DFT results

MnRhPdSn (space group F$\bar{4}$3m), at 15 GPa | DFT (PBEsol) | calculated energy band gap 0.0 eV
anatase TiO2 (space group I41/amd) | SCAN | atomic volume 11 Å³/atom; vs observed: volume 11.35 Å³/atom (298 K, diffraction)
Y$_2$ZnP$_2$Br$_2$ (space group R3m) | TPSS | calculated energy band gap 0.2 eV
GeSi2N4 (space group Pm), +2.25% shear strain between [001] and [010] | PET-MAD-S 1.6 (machine-learned potential) | strain-induced change in total energy 1.639 meV per atom | shear stress τ 2.119 GPa
CuPt-ordered Ga$_2$PAs | PBE+D3(BJ) | ΔH$_f$ -0.4 eV/atom
In$_2$GaN$_3$ (space group P$\bar{3}$m1), +2.25% biaxial strain in the (10-10) plane | DFT-LDA (remark: without LO-TO splitting) | highest optical phonon frequency at Γ 557 1/cm
Ga$_8$N$_5$P$_3$ (space group P3m1) | r2SCAN+D3(BJ) | crystal density 4.517 g/cc | mean NN distance 2.050 angstrom | lattice parameter along the a axis 3.222 angstrom | unit cell dimension c 29.47 angstrom | mean first-shell distance at the Ga site 1.983 angstrom
carborundum (space group P6$_3$/mmc) | DFT (PBE) | atomic volume 9 Å³/atom; vs observed: SiC (24-layer polytype, R3m): volume 10.37 Å³/atom (diffraction)
ZrGe$_4$SiN$_8$ (space group C2/m) | rev-vdW-DF2 | conduction-band effective mass 0.17 m_e
Pt2Pd2GeSi3 (space group Pm), -1.6% biaxial strain in the (001) plane | DFT (PBEsol) | lattice parameter along the a axis 5.511 angstrom | length of lattice vector b 3.520 angstrom | unit cell dimension c 6.122 angstrom | crystal density 10.62 g/cc | mean NN distance 2.424 angstrom | shortest Ge nearest-neighbour distance 2.469 angstrom
TlLuTe$_2$ (space group R$\bar{3}$m) | DFT (PBE) | ΔH$_f$ -1.0 eV/atom
CsBa (space group C2/m), +0.5% uniaxial strain along [010] | DFT (PBEsol) | lattice parameter along the a axis 9.418 angstrom | length of lattice vector b 28.51 angstrom | unit cell dimension c 4.575 angstrom | crystal density 2.922 g/cc | mean NN distance 4.480 angstrom | shortest Cs nearest-neighbour distance 4.394 angstrom